MnCoSb4 (P2/m, monoclinic)
functional: SevenNet-l3i5 (machine-learned potential)
isotropic shear modulus μ (Hill approximation): 25.46 GPa
polycrystalline Young's modulus (Hill): 66.57 GPa

SrPd2As2 (I4/mmm, tetragonal), La_Sr defect, 1 in 5
functional: r2SCAN+rVV10
remark: doubtful: it includes the strain energy of another functional's geometry
substitution energy: -0.76 eV

Na14Mn2O9 (P-3, trigonal), neutral V_Na defect (site 3 of 3), 25-atom cell
functional: LDA+U
total spin moment ms of the cell: 9 Bohr magnetons
maximum local spin moment: 4.424 Bohr magnetons

CuRu3 (Pm-3m)
functional: PET-OMat-S (machine-learned potential)
mean atomic volume: 13.5 Å3/atom

CoZn3O4 (Pm, monoclinic), Al_Zn defect (site 3 of 3), 1 in 12
functional: DFT (r2SCAN)
remark: doubtful
density of states within about 0.4 eV of the Fermi energy: 0.071 states/eV per atom

Fe2PtNi (Pmmm, orthorhombic), (110) surface plane, 6.4 Å film
functional: DFT (PBE)
net spin moment: 1.73 μ_B/atom

rhombohedral Sb2Te3 (R-3m, rhombohedral), neutral Te_i defect, 35-atom cell, Sb-rich
functional: optB88-vdW
remark: doubtful: it includes the strain energy of another functional's geometry
defect formation energy: 3.03 eV

half-Heusler ScNiSb
functional: DFT (r2SCAN)
theoretical widest gap in the density of states around EF: 0.357 eV
theoretical E_gap (HOMO-LUMO): 0.357 eV
measured: band gap 0.38 eV (Arrhenius fit of resistivity)

C15b Be5Au, Si_Be defect (6-fold site), 2.5% Si
functional: WC
density of states within about 0.4 eV of the Fermi energy: 0.163 states/eV per atom

ZrPdSn (F-43m, cubic)
functional: MACE-MPA-0 (machine-learned potential)
mean atomic volume: 21.8 Å3/atom
measured: volume 21.05 Å³/atom (diffraction)

PdSe (P6_3/mmc, hexagonal)
functional: DFT-LDA
density of states within about 0.2 eV of the Fermi energy: 0.466 states/eV per atom

RbO (Immm, orthorhombic), (010) surface plane, 11.9 Å film
functional: DFT (PBE)
EA: 1.46 eV

FeB-type TiSi (Pnma), (100) surface, 9.6 Å film
functional: DFT-LDA
mean nearest-neighbour (NN) spacing: 2.426 Å
vertical distance between the film's topmost and bottommost nuclei: 8.016 Å
minimum interatomic distance: 2.355 Å

SnSi2 (I-4m2, tetragonal), (100) surface plane, 8.2 Å film, hydrogen-capped
functional: DFT (r2SCAN)
theoretical bandgap: 1.00 eV

ZrTiSi4 (F222, orthorhombic), (110) surface plane, 8.6 Å film
functional: DFT (PBE)
mean nearest-neighbour (NN) spacing: 2.543 Å
vertical distance between the film's topmost and bottommost nuclei: 7.728 Å
minimum interatomic distance: 2.449 Å

LiCuClBr (P3m1, trigonal), (11-20) surface plane, 9.7 Å film
functional: hybrid DFT (HSE06)
theoretical bandgap: 3.89 eV